Computed values

[optB88-vdW] TiSnSe4 (P2/m), P(Se) center (next to 1 Sn and 2 Ti), 1 of 16 replaced (remark: doubtful: it includes the strain energy of another functional's geometry): ΔE_sub = 1.2 eV
[PBE+D3(BJ)] AuCuSn2 (P3m1): electronic DOS in a window of about ±0.4 eV centered on the Fermi energy = 0.336 states/eV per atom
[DFT (PBE)] (1 1 0) cubic GaAs surface, thickness t = 14.3 Å: ionization potential = 4.9 eV [measured: ionisation energy 5.4 eV (single crystal, (110) face, cleaved surface, photoelectric yield spectra)]
[MACE-MPA-0 (machine-learned potential)] YSc5N6 (C2/m): G_Hill = 149.9 GPa, Hill Young's modulus EH = 351.5 GPa, isotropic Poisson ratio (VRH) = 0.172, isotropic aggregate VP = 9.122 km s⁻¹, vt (polycrystal) = 5.742 km s⁻¹, θD from elastic constants = 819.6 K
[PET-OMat-S (machine-learned potential)] ordered Sn0.5Si1.5GeC (P3m1): single-crystal elastic constant C44 = 20.39 GPa
[WC] Pt2Ga3 (P-3m1), (0001) surface, 10.4 Å film: calculated band-gap energy = 0.0 eV
[HSE06@PBE] ordered SnS0.25Se0.5Te0.25 (Pm): calculated band-gap energy = 0.9 eV
[DFT (PBEsol)] CaF2, (111) surface slab, ~9 Å thick, outermost F replaced by Cl: ionization potential = 8.5 eV
[DFT (PBEsol)] TaZrCu (I4mm), (100) surface, 5.8 Å film: electronic DOS in a window of about ±0.2 eV centered on the Fermi energy = 1.145 states/eV per atom
[PET-OMAD-S (machine-learned potential)] ScGaN2 (P4/mmm): formation energy referenced to the Fm-3m phases of ScN and GaN = 88.25 meV atom⁻¹
[r2SCAN meta-GGA] (0 1 0) wolframite InTaO4 surface, thickness t = 5.8 Å: ionization potential = 7.5 eV
[PBE0] Ga2Al2SbAs3 (R3m), (11-20) surface, 10.4 Å film: electron affinity = 3.8 eV
[DFT-LDA] Hf2TiSe6 (C2/m): electronic DOS in a window of about ±0.2 eV centered on the Fermi energy = 0.150 states/eV per atom
[r2SCAN meta-GGA] (11-20) AgCu2Sn surface (P-6m2), thickness t = 8.1 Å: avg. NN distance rNN = 2.529 Å, geometric slab thickness excluding atomic radii = 7.438 Å, min. internuclear distance = 2.399 Å
[DFT-LDA] CsPb2Br5 (I4/mcm), neutral V(Cs) center, 32-atom simulation cell, with respect to the elemental phases: E_form = 5.0 eV
[DFT-LDA] orthorhombic GeSe, two-dimensional crystal, 3-layer stack (remark: doubtful): cleavage energy = 0.4 J m-2
[r2SCAN meta-GGA] Ta3AlC2 MAX phase, N(C) center, 1 of 16 replaced (remark: doubtful: it includes the strain energy of another functional's geometry): ΔE_sub = -0.4 eV
[PBE0] ordered Ge0.25Si0.75 (R3m), +1% biaxial strain in the (0001) plane ({111} of the parent cubic lattice) (remark: doubtful: the step to a band edge, which was taken from another method's bands, may not hold here): calculated largest Eg near the Fermi energy = 1.917 eV, calculated highest occupied to lowest unoccupied eigenvalue gap = 1.917 eV
[rev-vdW-DF2] (0 1 0) ordered Ge0.5Si0.5O2 surface (Pmn2_1), thickness t = 8.7 Å (remark: doubtful: it includes the strain energy of another functional's geometry): surface energy σ = 1.0 J m-2
[mBJ] Na2LiGaAs2 (Cmce), Ge(As) center (site 1 of 2), 1 of 8 replaced: net spin magnetic moment per cell = 1 Bohr magnetons, maximum site-projected spin moment = 0.299 Bohr magnetons
[PET-OMat-S (machine-learned potential)] Hf2NbC3 (Immm): formation energy per atom = -0.9 eV/atom
[DFT (PBE)] (1 0 1) KFe2As2 surface (I4/mmm), thickness t = 3.6 Å: electronic DOS in a window of about ±0.2 eV centered on the Fermi energy = 0.665 states/eV per atom, spin polarisation of the electronic states near the Fermi level = -73.90 %, maximum site-projected spin moment = 2.157 Bohr magnetons
[DFT (PBEsol)] Rh6B2Sn5 (P-62m), O(B) center (site 1 of 2), 1 of 4 replaced: ΔE_sub = 1.9 eV
[r2SCAN meta-GGA] Sr2ZnN2 (Fmmm): atomic volume = 19 Å³/atom [measured: Sr2ZnN2 (I4/mmm): volume 19.24 Å³/atom (diffraction)]